[PBEsol+U] MgZnSeTe (No. 25) (remark: without LO-TO splitting): highest-frequency Γ mode without LO–TO splitting = 286 cm⁻¹
[DFT (PBEsol)] MgY2H8, two-dimensional crystal (remark: without LO-TO splitting): highest-frequency Γ mode without LO–TO splitting = 1717 cm⁻¹
[SevenNet-l3i5 (machine-learned potential)] CsLuSn2O6 (No. 121) (remark: without LO-TO splitting): highest-frequency Γ mode without LO–TO splitting = 638 cm⁻¹
[SevenNet-0+D3(BJ) (machine-learned potential)] KLiTaNbS6 (No. 146) (remark: without LO-TO splitting): highest-frequency Γ mode without LO–TO splitting = 478 cm⁻¹
[GFN1-xTB (tight binding)] lead monoselenide (No. 63), +1.2% uniaxial deformation along [100] (remark: doubtful: it relaxed to a cell whose proportions differ from the given one's by over 8%; without LO-TO splitting): highest-frequency Γ mode without LO–TO splitting = 188 cm⁻¹
[MACE-MPA-0 (machine-learned potential)] Pb3ZrTi2O9 (P-3m1) (remark: without LO-TO splitting): highest-frequency Γ mode without LO–TO splitting = 799 cm⁻¹
[DFT (PBEsol)] YInN2 (No. 166), at p = 4.5 GPa (remark: without LO-TO splitting): highest-frequency Γ mode without LO–TO splitting = 562 cm⁻¹
[DFT (PBEsol)] ordered Ga0.5Al0.5Bi (No. 156) (remark: without LO-TO splitting): highest-frequency Γ mode without LO–TO splitting = 283 cm⁻¹
[MACE-MPA-0 (machine-learned potential)] rock-salt caesium bromide (No. 225), biaxially strained by -1.5% in the (001) plane (remark: without LO-TO splitting): highest-frequency Γ mode without LO–TO splitting = 82 cm⁻¹; vs expt.: unstrained CsBr (Pm-3m): highest zone-centre phonon 76.39 cm⁻¹ (measured phonon dispersion)
[RPBE+D3] cadmoselite (cadmium(II) selenide) (remark: without LO-TO splitting): highest-frequency Γ mode without LO–TO splitting = 177 cm⁻¹
[DFT (PBE)] ordered Ge0.125Si0.875 (No. 115) (remark: without LO-TO splitting): highest-frequency Γ mode without LO–TO splitting = 493 cm⁻¹
[DFT (PBEsol)] HfSiC2 (No. 186), at p = 7.5 GPa (remark: without LO-TO splitting): highest-frequency Γ mode without LO–TO splitting = 874 cm⁻¹
[DFT (PBEsol)] HfO (Fm-3m) (remark: without LO-TO splitting): highest-frequency Γ mode without LO–TO splitting = 374 cm⁻¹
[PET-MAD-S 1.6 (machine-learned potential)] SnPb3Si (R3m) (remark: without LO-TO splitting): highest-frequency Γ mode without LO–TO splitting = 283 cm⁻¹
[DFT (PBEsol)] In3GaN3As (No. 156), +4.5% shear, axes [0001] and [11-20] (remark: without LO-TO splitting): highest-frequency Γ mode without LO–TO splitting = 538 cm⁻¹
[MACE-MPA-0 (machine-learned potential)] SiHfCN (No. 123) (remark: without LO-TO splitting): highest-frequency Γ mode without LO–TO splitting = 466 cm⁻¹
[DFT (PBEsol)] LiC (No. 71), biaxially strained by +4.5% in the (001) plane (remark: without LO-TO splitting): highest-frequency Γ mode without LO–TO splitting = 1858 cm⁻¹; vs expt.: unstrained LiC (Immm): highest zone-centre phonon 1872 cm⁻¹ (powder, Raman at room temperature)
[PET-OMAD-S (machine-learned potential)] NbZrN2 (No. 123) (remark: without LO-TO splitting): highest-frequency Γ mode without LO–TO splitting = 509 cm⁻¹
[DFT (PBEsol)] zirconium(IV) selenide, two-dimensional crystal, uniaxially strained in-plane by +3%, normal to a shortest lattice vector (remark: without LO-TO splitting): highest-frequency Γ mode without LO–TO splitting = 250 cm⁻¹
[DFT-LDA] Al5InSb6 (P31m), +2% biaxial strain in the (0001) plane (remark: without LO-TO splitting): highest-frequency Γ mode without LO–TO splitting = 312 cm⁻¹
[DFT (PBE)] MgHg3S2Te2 (No. 156) (remark: without LO-TO splitting): highest-frequency Γ mode without LO–TO splitting = 325 cm⁻¹
[DFT (PBEsol)] rock-salt carborundum (remark: without LO-TO splitting): highest-frequency Γ mode without LO–TO splitting = 422 cm⁻¹; vs expt.: SiC (3-layer polytype, F-43m): highest zone-centre phonon 795 cm⁻¹ (Raman)
[PET-OMAD-S (machine-learned potential)] InAl2Sb3 (No. 156), +1.5% uniaxial deformation along [1-100] (remark: without LO-TO splitting): highest-frequency Γ mode without LO–TO splitting = 313 cm⁻¹
[SevenNet-0 (machine-learned potential)] ordered TaGe0.5Si1.5 (No. 5) (remark: without LO-TO splitting): highest-frequency Γ mode without LO–TO splitting = 310 cm⁻¹
[MACE-MPA-0 (machine-learned potential)] TiBiFe2O6 (R3) (remark: not the ground state; without LO-TO splitting): highest-frequency Γ mode without LO–TO splitting = 609 cm⁻¹
[DFT-LDA] magnesium hafnate (No. 140) (remark: without LO-TO splitting): highest-frequency Γ mode without LO–TO splitting = 935 cm⁻¹
[DFT (PBE)] t-zirconium oxide, (110) in-plane biaxial strain of +3%, no out-of-plane cell relaxation (remark: without LO-TO splitting): highest-frequency Γ mode without LO–TO splitting = 584 cm⁻¹; vs expt.: unstrained ZrO2 (tetragonal, P42/nmc): highest zone-centre phonon 648 cm⁻¹ (powder, Raman spectroscopy)
[DFT (PBEsol)] ordered Sn0.25Si0.75O2 (No. 71) (remark: without LO-TO splitting): highest-frequency Γ mode without LO–TO splitting = 911 cm⁻¹
[MACE-MPA-0 (machine-learned potential)] lanthanum dititanate pyrochlore, biaxially strained by -1% in the (001) plane (remark: without LO-TO splitting): highest-frequency Γ mode without LO–TO splitting = 696 cm⁻¹
[DFT (PBEsol)] Li6PBi (P-6m2), +1.5% biaxial strain in the (0001) plane (remark: without LO-TO splitting): highest-frequency Γ mode without LO–TO splitting = 490 cm⁻¹
[DFT (PBEsol)] MgCdZn2O4 (Amm2), +1.6% uniaxial strain along [010], other dimensions held (remark: without LO-TO splitting): highest-frequency Γ mode without LO–TO splitting = 568 cm⁻¹
[PET-OMat-S+D3(BJ) (machine-learned potential)] Mo4S4SeTe3 (Pm) (remark: without LO-TO splitting): highest-frequency Γ mode without LO–TO splitting = 421 cm⁻¹